Computed values

formula & symmetry & system & method & remark & result & lab value \\
\hline
Cd1 Ge1 Li2 Se4 & I-42m, No. 121 & In substitutional on Cd (In_Cd), 1 in 5 & r2SCAN+D3(BJ)-ATM & doubtful & substitutional energy 0.8 eV & - \\
rock-salt ScP & Fm-3m & - & PW91 & doubtful: it includes the strain energy of another functional's geometry & formation enthalpy -1.5 eV per atom & formation enthalpy = -343 kJ/mol, or -1.78 eV/atom (298 K, Knudsen effusion at 1767-2209 K) \\
Pb5SSe4 & I4/mmm & (110) surface, 9.1 Å film & PW91 & - & EA 3.6 eV & - \\
As1 Sb1 Sc2 Se4 Te2 & Pm, No. 6 & - & DFT-HSE06 & doubtful: it includes the strain energy of another functional's geometry & alloy formation enthalpy from the R3m parent compounds ScSbSe2Te and ScAsSe2Te -1.973 meV per atom & - \\
C1 Ge1 Si4 & P3m1, No. 156 & neutral F in an interstitial position (F_i), 24-atom cell & DFT (LDA) & - & density of states N(E) averaged over approximately EF ± 0.4 eV 0.175 states/eV per atom & - \\
Cd3ZnSe2Te2 & P3m1 & Ga substituting for Zn, 1 in 4 & HSE06+D4 & doubtful & total spin moment ms of the cell 0.500 μB; highest spin moment of any atom 0.119 μB & - \\
Ag1 Ta1 & P4/nmm, No. 129 & - & DFT-r2SCAN & - & V/N 18 Å3/atom & - \\
Mo1 Rh1 & P-6m2, No. 187 & (11-20) facet, 5.5 Å film & DFT-PBE & doubtful: it includes the strain energy of another functional's geometry & surface energy σ 2.6 J m⁻² & - \\
Ga2AlAs3 & P3m1 & Te substituting for As (next to 4 Ga), 1 in 12 & DFT-PBE & - & calculated largest Eg near the Fermi energy 0.336 eV; calculated HOMO-LUMO energy gap ΔEHL 0.000 eV & - \\
Be1 O2 Zn1 & I-42d, No. 122 & (110) facet, 9.1 Å film & DFT-PBE & - & calculated minimum direct band gap 2.828 eV & - \\
In2GaSbAs2 & P3m1 & Si substituting for Ga (next to 3 As and 1 Sb), 1 in 6 & DFT-PBE & doubtful & total spin moment ms of the cell 0.493 μB; highest spin moment of any atom 0.036 μB & - \\
O4 Sn1 V1 & I41md, No. 109 & - & AM05 & - & net magnetization 0.2 μB/atom & - \\
Ir1 La1 Si3 & I4mm, No. 107 & As substitutional on Si (As_Si) (5-fold site), 1 in 15 & rSCAN & - & density of states N(E) averaged over approximately EF ± 0.4 eV 0.294 states/eV per atom & - \\
MgScAlO4 & R3m & neutral Mg interstitial, under +0.5% of biaxial strain in the (0001) plane (on the ordered crystal's own axes), 28-atom cell & DFT-PBE & - & maximum change in position of a host atom 0.437 Å & - \\
Ga1 In1 S3 & R3c, No. 161 & (11-20) facet, 6.4 Å film & PBE0@PBE & - & calculated electronic band gap 2.8 eV & bulk Ga1 In1 S3 (P61): band gap = 2.73 eV (imaging spectroscopic ellipsometry) \\
Hf1 S1 Se1 & P-3m1, No. 164 & - & PBE+D3(BJ) & - & formation enthalpy -1.5 eV per atom & - \\
bcc Ta & - & - & DFT-r2SCAN & - & density of states N(E) averaged over approximately EF ± 0.4 eV 1.218 states/eV per atom & - \\
Mg1 O2 Zn1 & C2/m, No. 12 & neutral Mg-site vacancy (V_Mg), 48-atom cell & DFT-PBEsol & doubtful: the moment doesn't fit the electron count, so bands are partly filled on this k-mesh & total spin moment ms of the cell 0.839 μB; highest spin moment of any atom 0.079 μB & - \\
Ag1 Al1 Te2 & R-3m, No. 166 & (11-20) facet, 6.1 Å film & PET-OMAD-S (machine-learned potential) & - & surface energy σ 0.6 J m⁻² & - \\
Br1 In2 P1 & Pmn21, No. 31 & - & PBE+rVV10L & doubtful: the gap is so narrow that the bands may be inverted & effective mass of electrons 0.29 m_e & - \\
Ag1 Ga1 Se1 Te1 & P3m1, No. 156 & (11-20) facet, 7.7 Å film & DFT-PBEsol & doubtful: the cells may differ in a second way, such as a distortion that only some of them made, so their differences needn't come from the stated change & mean nearest-neighbor separation 2.494 Å; slab thickness between the outermost nuclei 7.886 Å; closest atom–atom distance 2.453 Å & - \\
TiSiC2 & P3m1 & P substituting for C (site 2 of 6), 1 in 24 & DFT-r2SCAN & - & total spin moment ms of the cell 1 μB; highest spin moment of any atom 0.115 μB & - \\
Mo1 N2 W1 & Pmm2, No. 25 & (100) facet, 12.8 Å film & DFT-PBEsol & - & density of states N(E) averaged over approximately EF ± 0.2 eV 0.553 states/eV per atom & - \\
TiGeSi & P2/c & (001) surface, 9.1 Å film & DFT (LDA) & - & density of states N(E) averaged over approximately EF ± 0.2 eV 0.593 states/eV per atom & - \\